Calculated properties

## Cu4TiS4 (space group I-42m), (001) surface, 15.7 Å film
WC results
ionization energy: 5.78 eV

## Ni2GeSi (space group P21/m), (010) surface, 3.4 Å film
SevenNet-l3i5 (machine-learned potential) results
surface energy: 0.96 J/m²

## δ′-NbN
PBE results
remark: doubtful: it includes the strain energy of another functional's geometry
formation energy: -1.32 eV per atom
experiment: NbN (phase not stated): formation enthalpy = -56.2 kcal/mol (298 K)

## AlGa7As4Sb4 (space group P3m1)
PBEsol results
volume: 25.7 Å³ per atom

## Mo (space group Im-3m), (111) surface, 7.2 Å film
SCAN results
calculated band gap: 0.00 eV
experiment: bulk Mo (Im-3m): band gap = 0 eV (a metal, no gap)

## triclinic ordered Ga0.25Al0.75As (space group P1)
PBEsol results
lattice constant a: 4.014 Å
lattice constant b: 6.952 Å
lattice constant c: 6.953 Å

## rock-salt AlN(001) surface, 14.2 Å thin film
LDA results
electron affinity: 1.57 eV
experiment: AlN (phase not stated): electron affinity = 1.9 eV (clean surface, approximate)

## monoclinic VW2Ge6 (space group C2/m)
PBEsol results
density of states within about 0.4 eV of the Fermi level: 0.343 states/eV per atom

## Li2TiO3 (space group C2/c), (010) surface, 8.6 Å film
MACE-MPA-0 (machine-learned potential) results
surface energy: 1.76 J/m²

## tetragonal ordered PbSe0.2Te0.8(110) surface (space group I4/mmm), 12.8 Å thin film
PBEsol results
ionization energy: 4.59 eV

## triclinic Al2In4As5P (space group P1)
PET-OMat-S (machine-learned potential) results
longitudinal speed of sound in a polycrystal: 4.508 km/s
transverse speed of sound in a polycrystal: 2.538 km/s
elastic Debye temperature: 280.7 K

## monoclinic ordered In0.4Al0.6Sb (space group Cm), In_i^{×}, pure-element reservoirs, 30-atom supercell
PBE+D3 results
remark: doubtful: it includes the strain energy of another functional's geometry
formation energy: 1.80 eV

## tetragonal Zr2CN (space group P4/mmm)
PET-OMAD-S (machine-learned potential) results
energy of mixing from ZrN and ZrC in the Fm-3m structure: -58.84 meV/atom

## delta-GaSe (space group P63mc), sheet, 3 layers
PET-OMat-S+D3(BJ) (machine-learned potential) results
cleavage energy: 0.30 J/m²

## hexagonal ScCu2N2Cl(11-20) surface (space group P-6m2), 7.9 Å thin film
r²SCAN results
mean distance to the nearest neighbour: 2.023 Å
distance between the film's outermost nuclei: 7.678 Å
shortest distance between two atoms: 1.901 Å

## ordered In0.5Ga0.5Se, two-dimensional structure
revTPSS results
electron effective mass: 0.18 electron masses

## monoclinic ordered Hf0.5Ti0.5O2(001) surface (space group P2/c), 5.1 Å thin film
HSE06 results
calculated smallest direct gap: 4.523 eV

## TiW3 (space group Cmmm), (010) surface, 9.0 Å film
PBEsol results
mean distance to the nearest neighbour: 2.685 Å
distance between the film's outermost nuclei: 6.826 Å
shortest distance between two atoms: 2.657 Å

## trigonal PbAs2O6(11-20) surface (space group P-31m), 10.0 Å thin film
PBEsol results
ionization energy: 7.14 eV

## rhombohedral Sb2S3 (space group R-3m), two-dimensional structure, 3-layer-thick film
PBE+D3 results
cleavage energy: 0.39 J/m²

## C16 Zr2Fe, Fe_Zr^{×}, 24-atom supercell, Fe-rich conditions
r2SCAN+rVV10 results
remark: doubtful: it includes the strain energy of another functional's geometry
formation energy: 0.71 eV

## chalcopyrite LiInSe2(110) surface, 4.2 Å thin film
HSE06@PBE results
electron affinity: 3.40 eV

## orthorhombic IrSbS(100) surface (space group Pmn2_1), 7.7 Å thin film
revPBE results
surface energy: 1.26 J/m²

## rhombohedral LaY(11-20) surface (space group R3m), 3.7 Å thin film
rev-vdW-DF2 results
density of states within about 0.2 eV of the Fermi level: 2.590 states/eV per atom